First-principles data

Within HSE06 hybrid DFT, orthorhombic GaAl2P3 [Imm2] (pressure: 8 GPa) is found to have a calculated direct band gap of 2.499 eV.

Within r2SCAN0, hexagonal KGaSi [P-6m2] is found to have a calculated direct band gap of 1.566 eV.

CsK4Cl5 [Immm] was studied in DD-RSH-CAM+SOC, where its calculated direct band gap equals 8.773 eV.

Within DFT (PBEsol), Rb2KAu3Bi2 [R-3m] is found to have a calculated direct band gap of 1.082 eV.

Within GW (G0W0 from HSE06), monoclinic RbTlPdF3Br [Pm] (under biaxial strain of -2% in the (001) plane) is found to have a calculated direct band gap of 4.745 eV.

chalcopyrite MgSiP2 [I-42d] (at the lattice parameters of CdSiP2) was studied in HSE06 hybrid DFT, where its calculated direct band gap equals 2.206 eV. When unstrained MgSiP2 (I-42d) is measured, the band gap is 2.2 eV.

Within HSE06 hybrid DFT, V2MoO8 [Cmm2] (-2.25% uniaxial strain along [010], other dimensions held) is found to have a calculated direct band gap of 2.666 eV.

Within WC, monoclinic ordered Mg0.25Zn0.75Te [Pm] is found to have a calculated direct band gap of 1.196 eV. Measurements on Mg0.25Zn0.75Te (alloy, F-43m) find a band gap of 2.4 eV (UV-vis-NIR transmittance).

rhombohedral Li4AgCl5 [R3m] (uniaxial [1-100] strain of -2%) was studied in HSE12s, where its calculated direct band gap equals 4.391 eV.

Within HSE06 hybrid DFT, tetragonal Li2TlAlSe4 [I-4] is found to have a calculated direct band gap of 2.420 eV.

rhombohedral CdCN2 [R-3m] (uniaxial [11-20] strain of -0.75%) was studied in r2SCAN meta-GGA, where its calculated direct band gap equals 2.789 eV.

Within HSEsol, rhombohedral TeS2 [R-3m] (uniaxial [11-20] strain of +1.2%) is found to have a calculated direct band gap of 1.008 eV.

tetragonal CdGa2Se4 [P-42m] (at the lattice parameters of CdGa2S4) was studied in HSE06 hybrid DFT, where its calculated direct band gap equals 2.518 eV. Experiment gives unstrained CdGa2Se4 (I-4) a smallest direct gap of 2.5 eV (photoconductivity).

Within HSE06 hybrid DFT, rhombohedral NaScSe2 [R-3m] is found to have a calculated direct band gap of 3.077 eV.

monoclinic TeCl3 [Cm] was studied in HSE06+D3, where its calculated direct band gap equals 3.642 eV.

trigonal MgGeN2 [P3m1] (uniaxial [0001] strain of -2%) was studied in HSE06 hybrid DFT, where its calculated direct band gap equals 1.484 eV. Measurements on MgGeN2 (Pna21) find a band gap of 4.28 eV (film, optical transmittance).